Computed values

* orthorhombic YCrS$_3$ (space group Pnma): HSE theoretical band gap 1.15 eV
* monoclinic Li$_4$Ca$_3$Si$_2$N$_6$ (space group C2/m): evGW0 theoretical band gap 4.55 eV
* half-Heusler LiZnAs: GW (G₀W₀@r2SCAN) theoretical band gap 1.72 eV; vs experimental value: band gap 1.51 eV (300 K, optical absorption edge)
* orthorhombic InSnSeCl (space group Pmn2$_1$): HSE theoretical band gap 1.11 eV
* tetragonal PbBeF$_4$ (space group I-42m): DD-RSH-CAM with spin-orbit coupling theoretical band gap 7.81 eV
* monoclinic Ag$_4$P$_2$S$_7$ (space group C2/c): HSE theoretical band gap 2.86 eV
* rhombohedral KAcS$_2$ (space group R-3m): HSE theoretical band gap 3.77 eV
* trigonal SrZn$_2$As$_2$ (space group P-3m1): evGW0 theoretical band gap 1.33 eV
* Zr4Nb5Al3 (space group Amm2): GGA-PBEsol theoretical band gap 0.00 eV
* CaGa2Te4 (space group I422): HSE theoretical band gap 0.85 eV
* layered hexagonal MgMoN$_2$: HSE theoretical band gap 1.24 eV
* rhombohedral Ag$_7$(PO$_4$)Te$_2$ (space group R3): HSE theoretical band gap 1.57 eV
* monoclinic SbAsO$_4$ (space group P2$_1$/m): DD-r2SCANH with spin-orbit coupling theoretical band gap 5.80 eV
* tetragonal Al$_2$TeS$_4$ (space group P4$_2$/mnm): r2SCAN+rVV10 theoretical band gap 2.50 eV
* orthorhombic CsAgCl$_2$: DD-RSH-CAM with spin-orbit coupling theoretical band gap 5.71 eV; vs experimental value: optical gap 4.17 eV (powder, UV-vis spectrum)
* rhombohedral Lu$_2$SiCl$_2$ (space group R-3m): HSE theoretical band gap 0.19 eV
* tetragonal Li$_2$BaSiSe$_4$ (space group I-42m): HSE theoretical band gap 2.81 eV; vs experimental value: band gap 2.47 eV (tetragonal)
* tetragonal HoThSbO$_2$ (space group I4mm): r²SCAN (remark: 4f levels left out) theoretical band gap 0.87 eV
* orthorhombic Cd$_2$PI (space group Pmc2$_1$): HSE theoretical band gap 2.15 eV
* hexagonal BaVSe3 (space group P63/mmc): r²SCAN theoretical band gap 0.00 eV
* hexagonal InGaO$_3$: HSE theoretical band gap 3.31 eV; vs experimental value: InGaO3 (β-Ga2O3 type, C2/m): band gap 3.3 eV (approximate)
* Zn4SBr6 (space group F-43m): HSE theoretical band gap 4.26 eV
* K2BaSnTe4 (space group I-42m): DD-r2SCANH with spin-orbit coupling theoretical band gap 1.86 eV
* Li2VSbO6 (space group R3): HSE theoretical band gap 3.16 eV